DFT results

Within PET-OMat-S (machine-learned potential), YNdO3 (space group P3m1) (at 8 GPa) is found to have a volume of 13.9 Å³/atom.
Ca2MgHgN2I2 (space group Cmm2) was studied in GGA-PBEsol, where its energy of formation equals -0.73 eV/atom.
Within AM05, Cd2SnSiO6 (space group R3) (-1.2% biaxial strain in the (10-10) plane) (remark: doubtful) is found to have a hole mass (harmonic mean over directions) of 2.250 m_e.
Ga3AlN4 (space group P-43m) ((110) biaxial strain, ε = +3%) was studied in DFT-LDA, where its volume equals 11.4 Å³/atom.
CrCo2 (space group I4/mmm) was studied in MEAM (force field), where its volume equals 11.2 Å³/atom.
In the lab, Ca2SiO4 (orthorhombic) shows a formation enthalpy of -2318 kJ/mol. Within GGA-PBE, Ca2SiO4 (space group P63mc) (remark: doubtful: it includes the strain energy of another functional's geometry) is found to have an energy of formation of -2.85 eV/atom.
When unstrained Mn3NiN (Pm-3m) is measured, the volume is 11.74 Å³/atom (diffraction). Within GGA-PBEsol, Mn3NiN (space group P4/mmm) (-1% axial strain in the [110] direction) is found to have a volume of 10.1 Å³/atom.
Sn2PtS4Se2 (space group P3m1) was studied in r2SCAN meta-GGA, where its calculated smallest direct gap equals 1.519 eV.